crystal  space group  system  theory  remark  result  expt.
Ga₂CuAuTe₃Se  Cm, monoclinic  -  PBEsol  -  bulk modulus K 58 GPa  -
chalcopyrite zinc germanium arsenide  -  +3.6% (001) biaxial strain, out-of-plane dimension fixed  r2SCAN  -  strain-induced change in total energy 26.51 meV atom⁻¹; half-trace of the in-plane stress tensor (compression negative) 4.823 GPa  -
TaVGe₄  C2/m, monoclinic  under 5 GPa pressure  HSE06  -  atomic volume 14.7 Å³/atom  -
InMgCaNaBr₆  R3, rhombohedral  -  r2SCAN  -  heat of formation -1.78 eV per atom  -
Nb2IrPt5  I4/mmm  -3% uniaxial strain along [100]  r2SCAN+SOC  -  computed Eg 0.00 eV  -
WRuPtNi  I-4m2  -  r2SCAN  -  heat of formation -0.15 eV per atom  -
Ru₃TaSi₂  P4/mmm, tetragonal  -  HSE06  doubtful: it includes the strain energy of another functional's geometry  heat of formation -0.74 eV per atom  -
Hf₃MgN₄  Pm3̄m, cubic  -  r2SCAN  -  density of states N(E) averaged over approximately EF ± 0.2 eV 0.147 states/eV per atom  -
IO₂F (iodyl fluoride)  Cc, monoclinic  +3% biaxial strain parallel to (010)  TASK  -  computed lowest direct bandgap 3.169 eV  -
PdAu₂Cr  P4/mmm, tetragonal  -  MACE-MPA-0 (machine-learned potential)  -  Voigt–Reuss–Hill shear modulus 47.23 GPa; Young's modulus (Voigt–Reuss–Hill average) 127.4 GPa; C11 187.6 GPa; C12 108.1 GPa; C13 123.8 GPa; C33 176.5 GPa  -
OsRbCsO₂F₄  Cm, monoclinic  -  PBEsol  doubtful  static dielectric constant κ 9.7  -
Zr2InN  P63/mmc  +1.5% uniaxial strain along [0001], other dimensions held  WC  -  computed Eg 0.00 eV  -
MoTa₄Ti  C2/m, monoclinic  -0.75% [100] uniaxial strain  PBEsol  -  atomic volume 17.0 Å³/atom  -
CuAlTi₂  P4/mmm, tetragonal  at the lattice parameters of Ti₂AlAg  PBEsol  -  computed Eg 0.00 eV  -
rhombohedral LAO  -  -1.6% [0001] uniaxial strain  HSE06+BSE  -  BSE refractive index at 589 nm 2.148  unstrained LaAlO3 (R-3c): refractive index = 2 (single crystal, at 611 nm)
CaGeAs₂O₈  C2/m, monoclinic  -  QSGW  -  computed lowest direct bandgap 7.101 eV  -
AlZnCa  P4/nmm, tetragonal  -  PET-OMAD-S (machine-learned potential)  -  heat of formation -0.26 eV per atom  -
PtPb₄S₄Se  R3̄m, rhombohedral  -  PBEsol  -  lowest zone-center optical phonon frequency (negative if imaginary) 33.01 1/cm  -
Ag₂PdI₆  P3̄1m, trigonal  -  PET-MAD-S 1.6 (machine-learned potential)  -  heat of formation -0.33 eV per atom  -
Co₂Lu  I4₁/amd, tetragonal  -  r2SCAN  -  atomic volume 14.6 Å³/atom  Co2Lu (Fd-3m): volume = 15.06 Å³/atom (diffraction)
Ag₃Te₂  P3̄m1, trigonal  -  LDA  without LO-TO splitting  highest Γ-point phonon frequency 141 1/cm  -
MoHf₂SiC₄  P3m1, trigonal  -  PBEsol  -  lowest zone-center optical phonon frequency (negative if imaginary) 26.08 1/cm  -
Na4GaBr5  I4/m  -  r2SCAN0  -  computed lowest direct bandgap 4.713 eV  -
rhombohedral tungsten disulphide  -  +4.5% biaxial strain parallel to (0001)  r2SCAN+D3(BJ)  -  lattice constant a 3.314 angstrom; unit-cell parameter c 18.14 angstrom; volumetric mass density 7.160 g cm⁻³; mean nearest-neighbour (NN) spacing 2.440 angstrom; minimum first-shell coordination distance d_min of W 2.439 angstrom; longest W bond length in the first coordination shell 2.440 angstrom  unstrained WS2 (3R, R3m): a = 3.158, c = 18.49 Å, density = 7.73 g/cm³
V₂MgS₄O₂  Cm, monoclinic  -  LDA  -  atomic volume 17.6 Å³/atom  -
SnHgCu₂STe₂Se  Cm, monoclinic  -  PET-OMat-S (machine-learned potential)  -  Voigt–Reuss–Hill shear modulus 18.60 GPa; Young's modulus (Voigt–Reuss–Hill average) 49.49 GPa; polycrystalline Poisson's ratio ν (Hill average) 0.330; aggregate compressional wave velocity VP 3.445 km s⁻¹; speed of sound (shear waves, polycrystal) 1.735 km s⁻¹; Debye temperature derived from elastic moduli 192.4 K  -
PtHf₃S₃Se₅  P3m1, trigonal  -1% biaxial strain parallel to (0001)  rev-vdW-DF2  doubtful: the gap is so narrow that the bands may be crossed or inverted  computed lowest direct bandgap 0.974 eV  -
Al₃B₂Sb₅  R3m, rhombohedral  -  LDA  -  computed Eg 0.00 eV  -
SiGe  P63mc  -0.5% biaxial strain in the (10-10) plane  HSE06  without LO-TO splitting  highest Γ-point phonon frequency 425 1/cm  Si0.5Ge0.5 (diamond-type random alloy, Fd-3m): highest zone-centre phonon = 490 cm⁻¹ (film, 300 K, Raman scattering)
PtCoRuTa  P2/m, monoclinic  -  PET-OMat-S (machine-learned potential)  -  maximum phonon frequency at Γ (simulation cell) 237.1 1/cm  -
Nb₂Hf₂CN₃  P4mm, tetragonal  -  PBEsol  without LO-TO splitting  highest Γ-point phonon frequency 672 1/cm  -
CuInSiS4  I-4  +1% biaxial strain in the (001) plane, other dimensions held  r2SCAN  -  mean nearest-neighbour (NN) spacing 2.215 angstrom; minimum first-shell coordination distance d_min of Cu 2.314 angstrom; longest Cu bond length in the first coordination shell 2.314 angstrom  -